DFT results

Q: What does r2SCAN give for the (01-15) surface of ZnInAsTe (R3m) (remark: may be polar)?
A: The surface formation energy is 0.62 J/m².

Task: estimate the r²SCAN+rVV10 result for Se7 Y4 (1 0 0) (No. 111).
Answer: surface formation energy 0.71 J/m²

Task: estimate the PBEsol result for Ag1 Ca1 Pd2 (1 1 2) (No. 139).
Answer: surface formation energy 1.13 J/m²

Task: estimate the r²SCAN+rVV10 result for Bi4Te5Se (C2/m).
Answer: compression modulus 31 GPa

Q: What does r2SCAN give for Co4 Ge3 Ti1 (0 0 1) (No. 123)?
A: The surface formation energy is 1.39 J/m².

Task: estimate the r2SCAN result for Ni1 Sc1 Si1 (1 0 1) (No. 62) (slab: large).
Answer: E_ads(O) from r2SCAN -2.009 eV

Task: estimate the r²SCAN+rVV10 result for MgCd2SeS2 (Cc).
Answer: net magnetic moment μ 0.00 μB/atom

Task: estimate the r²SCAN+rVV10 result for Na2 Se2 Zn1 (No. 72).
Answer: calculated density 3.87 g/cm^3, signed distance to the hull of all other phases (positive above) 8 meV per atom and atomisation energy per atom 2.97 eV/atom

Task: estimate the r2SCAN result for Ga24 Nb7 Sb1 (No. 123).
Answer: modulus of rigidity 71 GPa and elastic modulus (E) 179 GPa

Q: What does r²SCAN+rVV10 give for Al1 As1 Se1 Zn1 (No. 160)?
A: The calculated density is 4.53 g/cm^3, the signed distance to the hull of all other phases (positive above) is 1 meV per atom and the atomisation energy per atom is 3.51 eV/atom.

Q: What does r2SCAN give for TiGe (Pnma)?
A: The atomic volume is 15.9 A^3/atom.

Task: estimate the r2SCAN result for Fe4 Ga1 V3 (No. 166).
Answer: modulus of rigidity 84 GPa and elastic modulus (E) 207 GPa

Task: estimate the the study of a defect (r²SCAN, against HSE06's band edges) result for a Sn-on-Be substitution (Sn_Be) in B3 BeS.
Answer: E_form (mid-gap Fermi level, growth conditions favoring the defect) 2.98 eV

Q: What does HSE06 give for Cr3 O8 Zn3 (No. 166)?
A: The calculated bandgap is 0.00 eV.

Task: estimate the r2SCAN result for the (210) surface of L12 YAl3 (Pm-3m).
Answer: vacuum work function 3.39 eV

Q: What does HSE06 give for Al2 Se3 (No. 9)?
A: The calculated smallest direct gap is 2.93 eV, the calculated Eg (with SOC) is 2.89 eV, the calculated density is 3.80 g/cm^3 and the signed distance to the hull of all other phases (positive above) is 16 meV per atom.
In experiments on it, the band gap is 3.1 eV, the band gap is 3.1 eV (α, monoclinic) and the density is 3.91 g/cm³ (monoclinic).

Q: What does r2SCAN give for Mg2Pd5Tl (Pbam)?
A: The formation enthalpy is -0.53 eV/atom.

Q: What does r2SCAN give for a neutral Se vacancy (V_Se) in Al2 Hg3 Se6 (No. 5)?
A: The change in total cell magnetization due to one vacancy is 0.00 Bohr magnetons.

Task: estimate the r²SCAN+rVV10 result for O6 Sr3 Ti2 (No. 139).
Answer: atomic volume 13.8 A^3/atom

Task: estimate the the study of a defect (r²SCAN+rVV10, against HSE06's band edges) result for Cr on Sn's site in Sn3O4 (P21/c).
Answer: E_form (mid-gap Fermi level, growth conditions favoring the defect) 0.96 eV

Task: estimate the r2SCAN result for BeSnP2 (I-42d).
Answer: atomic volume 19.9 A^3/atom

Q: What does r2SCAN give for interstitial S in Pt2Si (I4/mmm) (remark: with the framework broken)?
A: The interstitial sulfur binding energy is -3.30 eV.

Q: What does the study of adsorption in HSE06+D4 (starting from r²SCAN+rVV10's structures) give for the (100) surface of Ag2HgGeTe2S2 (C2)?
A: The ΔE_ads(CO) at the HSE06-D4 level is -0.24 eV.

Task: estimate the r2SCAN result for Cr3 Ir7 (No. 12).
Answer: calculated bandgap 0.00 eV